| compound | symmetry | functional | remark | result | experiment |
|---|---|---|---|---|---|
| Mn6N5 | C2/m, #12 | DFT (r2SCAN) | - | largest atomic moment 3.32 μB; magnetisation 0.00 T; size of the spin polarisation at Fermi level 0.00 %; lead of parallel spins over the best other order -214 meV per magnetic atom | - |
| Na3Fe5O9 | C2/c | r2SCAN+U | - | largest atomic moment 3.98 μB; magnetisation 0.00 T; lead of parallel spins over the best other order -247 meV per magnetic atom | - |
| Mn3Co4Ga | R-3m, #166 | DFT (r2SCAN) | - | largest atomic moment 3.25 μB; magnetisation 0.00 T; size of the spin polarisation at Fermi level 0.00 %; lead of parallel spins over the best other order -16 meV per magnetic atom | - |
| Gd15Cu16SbO48 | Cm, #8 | hybrid DFT (HSE06) | the magnetic order is undecided | largest atomic moment 6.88 μB; magnetisation 0.83 T | - |
| Ac5Tc2O12 | C2/m, #12 | DFT (r2SCAN) | - | largest atomic moment 1.14 μB; magnetisation 0.00 T; lead of parallel spins over the best other order -82 meV per magnetic atom | - |
| spiroffite-type Co2Te3O8 | - | r2SCAN+rVV10 | - | largest atomic moment 2.51 μB; magnetisation 0.00 T; lead of parallel spins over the best other order -29 meV per magnetic atom | - |
| Sc4PdTe | Pnma, #62 | DFT (r2SCAN) | the magnetic order is undecided | largest atomic moment 0.19 μB; magnetisation 0.00 T; size of the spin polarisation at Fermi level 0.00 %; lead of parallel spins over the best other order -1 meV per magnetic atom | - |
| YZn2FeTi2(PO4)6 | R3, #146 | r2SCAN+U | the magnetic order is undecided | largest atomic moment 4.00 μB; magnetisation 0.13 T; lead of parallel spins over the best other order 0.0 meV per magnetic atom | - |
| NiSbS3 | C2/m, #12 | r2SCAN+rVV10 | - | largest atomic moment 1.33 μB; magnetisation 0.00 T; lead of parallel spins over the best other order -29 meV per magnetic atom | - |
| NdFeO3 (neodymium ferrite) | Pnma, #62 | DFT (r2SCAN) | 4f moments left out | largest atomic moment 3.80 μB; magnetisation 0.00 T; lead of parallel spins over the best other order -298 meV per magnetic atom | ordered moment = 4.57 μB (for Fe, 43 K, neutron powder diffraction), saturation magnetisation = 0.0062 T (orthoferrite, weak net moment) |
| Ba6Mg23 | Fm-3m | r2SCAN+rVV10 | the magnetic order is undecided | largest atomic moment 0.03 μB; magnetisation 0.01 T; size of the spin polarisation at Fermi level 1 % | - |
| CsMn4Cl9 | I41/a | r2SCAN+U+rVV10 | - | largest atomic moment 4.44 μB; magnetisation 0.00 T; lead of parallel spins over the best other order -7 meV per magnetic atom | - |
| α-NaFeO2-type KCeS2 | - | DFT (r2SCAN) | the magnetic order is undecided | largest atomic moment 1.00 μB; magnetisation 0.10 T; lead of parallel spins over the best other order 0.0 meV per magnetic atom | ordered moment = 0.32 μB (delafossite, rhombohedral, for Ce, 0.072 K, neutron powder diffraction) |
| Au8CrO4(AsO4)7 | C2, #5 | DFT (r2SCAN) | the magnetic order is undecided | largest atomic moment 0.68 μB; magnetisation 0.02 T | - |
| AgFeV2O7 | P-1, #2 | r2SCAN+U | - | largest atomic moment 3.98 μB; magnetisation 0.00 T; lead of parallel spins over the best other order -4 meV per magnetic atom | - |
| Hf2Co3Ni4 | C2, #5 | DFT (r2SCAN) | - | largest atomic moment 1.55 μB; magnetisation 0.48 T; size of the spin polarisation at Fermi level 36 %; lead of parallel spins over the best other order 28.1 meV per magnetic atom | - |
| Ni3Zn | Pm-3m, #221 | r2SCAN+rVV10 | - | largest atomic moment 0.54 μB; magnetisation 0.39 T; size of the spin polarisation at Fermi level 56 %; lead of parallel spins over the best other order 48 meV per magnetic atom | - |
| Ba7SnNb4V4O24 | C2, #5 | hybrid DFT (HSE06) | - | largest atomic moment 1.51 μB; magnetisation 0.00 T; lead of parallel spins over the best other order -10 meV per magnetic atom | - |
| HfNi12Ga3 | P4/mmm, #123 | DFT (r2SCAN) | the magnetic order is undecided | largest atomic moment 0.38 μB; magnetisation 0.17 T; size of the spin polarisation at Fermi level 69 %; lead of parallel spins over the best other order 1 meV per magnetic atom | - |
| Y3InN | Cmcm | DFT (r2SCAN) | the magnetic order is undecided | largest atomic moment 0.07 μB; magnetisation 0.00 T; size of the spin polarisation at Fermi level 0.00 % | - |
| Mn4Fe3Al | Cm, #8 | DFT (r2SCAN) | - | largest atomic moment 3.64 μB; magnetisation 1.59 T; size of the spin polarisation at Fermi level 38 % | - |
| Gd3Ga | Pm-3m, #221 | DFT (r2SCAN) | - | largest atomic moment 7.52 μB; magnetisation 2.51 T; size of the spin polarisation at Fermi level 37 %; lead of parallel spins over the best other order 34 meV per magnetic atom | - |
| CuNi2O4 | C2/m, #12 | r2SCANh | - | largest atomic moment 0.90 μB; magnetisation 0.17 T; lead of parallel spins over the best other order -34 meV per magnetic atom | - |
| Ca2CuO2Br2 | I4/mmm, #139 | r2SCAN+rVV10 | - | largest atomic moment 0.50 μB; magnetisation 0.00 T; lead of parallel spins over the best other order -88 meV per magnetic atom | - |
| Mo3Cr22Ni50 | P1, #1 | DFT (r2SCAN) | - | largest atomic moment 2.42 μB; magnetisation 0.00 T; size of the spin polarisation at Fermi level 0.00 % | - |
| Bi3WO7 | C2, #5 | r2SCAN+rVV10 | - | largest atomic moment 0.36 μB; magnetisation 0.00 T; lead of parallel spins over the best other order -5 meV per magnetic atom | - |
| NiAs-type manganese monoantimonide | P6_3/mmc, #194 | DFT (r2SCAN) | - | largest atomic moment 3.88 μB; magnetisation 1.00 T; size of the spin polarisation at Fermi level 4 %; lead of parallel spins over the best other order 80 meV per magnetic atom | ordered moment = 3.3 μB (NiAs type, powder, for Mn, 293 K, magnetic form factor extrapolated to zero scattering vector, neutron diffraction), saturation magnetisation = 0.892 T (hexagonal) |
| Sr2Ti6O13 | C2/m, #12 | r2SCAN+U | - | largest atomic moment 0.47 μB; magnetisation 0.00 T; lead of parallel spins over the best other order -59 meV per magnetic atom | - |
| SrBi5O9 | P1, #1 | r2SCAN+rVV10 | the magnetic order is undecided | largest atomic moment 0.33 μB; magnetisation 0.00 T; lead of parallel spins over the best other order -1 meV per magnetic atom | - |
| TiSiO3 | C2/m, #12 | r2SCAN+U+rVV10 | the magnetic order is undecided | largest atomic moment 0.69 μB; magnetisation 0.00 T | - |
| BiMg2O4 | Fd-3m, #227 | DFT (r2SCAN) | - | largest atomic moment 0.17 μB; magnetisation 0.00 T; size of the spin polarisation at Fermi level 0.00 %; lead of parallel spins over the best other order -7 meV per magnetic atom | - |
| La2Ni | C2/m | DFT (r2SCAN) | the magnetic order is undecided | largest atomic moment 0.08 μB; magnetisation 0.06 T; size of the spin polarisation at Fermi level 1 % | - |